Calculated properties

At the LDA level, Sn3Ge4C (space group No. 156) (-0.75% equibiaxial strain in (10-10)) shows a strain energy Es of 1.292 meV/atom and a half-trace of the in-plane stress tensor (compression negative) of -1.199 GPa.

At the PBE level, fluorite titanium(IV) oxide (space group No. 225) (remark: doubtful: it includes the strain energy of another functional's geometry) shows a relative energy E_rel (reference: Pbcn structure) of 271.4 meV/atom.

According to PBEsol, ReC2 (space group No. 194) (at the lattice parameters of ReB2) has a ⟨dNN⟩ of 1.966 Å and a ⟨dNN⟩ (C site, 3-fold coordination) of 1.830 Å.

At the r2SCAN level, Ca4SeTe3 (space group P-4m2) shows a formation energy per atom of -1.75 eV per atom.

According to PBE, a 2D sheet of SnHgTeSe (uniaxial ΔL/L0 = -1.5% along the in-plane direction orthogonal to a shortest lattice vector) has a strain energy Es of 1.390 meV/atom and a 2D uniaxial stress σ (positive in tension) of -0.565 N/m.

According to vdW-DF2, Ba3Ti2SnO9 (space group No. 25) has a formation energy per atom of -3.23 eV per atom.

According to MACE-MPA-0 (machine-learned potential), V2MoRu (space group No. 225) (P = 1.5 GPa) (remark: without LO-TO splitting) has an ω_max(Γ) of 255 cm^-1.

According to r2SCAN+rVV10, Nb2W2Se7Te (space group No. 8) (remark: doubtful: it includes the strain energy of another functional's geometry) has a formation energy per atom of -0.71 eV per atom.

At the SevenNet-l3i5 (machine-learned potential) level, Ga2AlAs3 (space group No. 156) shows a frequency of the lowest Γ-point optical mode (negative values denote imaginary frequencies) of 57.97 cm^-1.

At the PBEsol level, Ga4P3As (space group Amm2) (remark: doubtful) shows a conduction-band effective mass of 0.16 m0.

According to PET-OMat-S+D3(BJ) (machine-learned potential), ditantalum pentoxide (space group No. 59) (remark: doubtful) has an atomic volume of 14.0 Å³/atom. Measurements on Ta2O5 (Pmmm) find a volume of 12.73 Å³/atom (diffraction).

At the PBEsol level, FeTi2S2Se2 (space group No. 12) shows a unit-cell edge length a of 12.40 Å, a b lattice parameter of 3.363 Å, a unit-cell parameter c of 5.813 Å, a crystallographic density Dx of 5.687 g/cc, a ⟨dNN⟩ of 2.346 Å and a conventional unit cell angle β of 115.9 °.

According to PBE, Na4B2O5 (space group No. 15) (+2% equibiaxial strain in (100)) has a calculated band gap of 3.53 eV.

According to r2SCAN, WMo (space group Cmme) (+3% biaxial strain in the (100) plane) has a N(E) within ~0.2 eV of EF of 0.497 states/eV per atom, an average Fermi velocity of 7.267 10⁵ m/s and a half-trace of the in-plane stress tensor (compression negative) of 15.59 GPa.

According to PBEsol, Ba3LaPb2 (space group No. 71) has a calculated band gap of 0.00 eV.

At the RPBE level, IrAl5 (space group No. 167) (+0.8% equibiaxial strain in (0001)) shows a N(E) within ~0.4 eV of EF of 0.441 states/eV per atom, a strain energy Es of 1.380 meV/atom and a half-trace of the in-plane stress tensor (compression negative) of 1.778 GPa.

According to MACE-MPA-0+D3(BJ) (machine-learned potential), ZrGeSi4O12 (space group C2) has a G_VRH of 21.14 GPa and an aggregate Young's modulus Y (VRH) of 52.57 GPa.

According to EAM (force field), TaWCo4 (space group F-43m) has a bulk modulus K of 208 GPa.

According to rSCAN, MnNiGa2 (space group No. 225) (remark: doubtful) has a N(E) within ~0.2 eV of EF of 0.464 states/eV per atom.

According to GFN1-xTB (tight binding), RuCo2NiSi8 (space group No. 10) ((100) in-plane biaxial strain of -3.6%, no out-of-plane cell relaxation) has a strain energy Es of 41.38 meV/atom and a half-trace of the in-plane stress tensor (compression negative) of -14.00 GPa.

According to PBEsol, Cd3Ag2Cu7 (space group No. 115) has an atomic volume of 14.2 Å³/atom.

At the PBEsol level, La4Y2O9 (space group No. 146) (-0.5% equibiaxial strain in (0001)) (remark: without LO-TO splitting) shows an ω_max(Γ) of 548 cm^-1.

At the PBE+D3(BJ) level, Bi2Te3 (space group R-3m) (remark: doubtful: the gap is so narrow that the bands may be inverted) shows a conduction-band effective mass of 0.08 m0. Experimentally, it has an electron mass of 0.58 m_e (tetradymite, density-of-states).

According to GW (G₀W₀@PBE), InY2AlN4 (space group No. 115) (under uniaxial strain of +1% in the [100] direction) has a calculated band gap of 0.74 eV.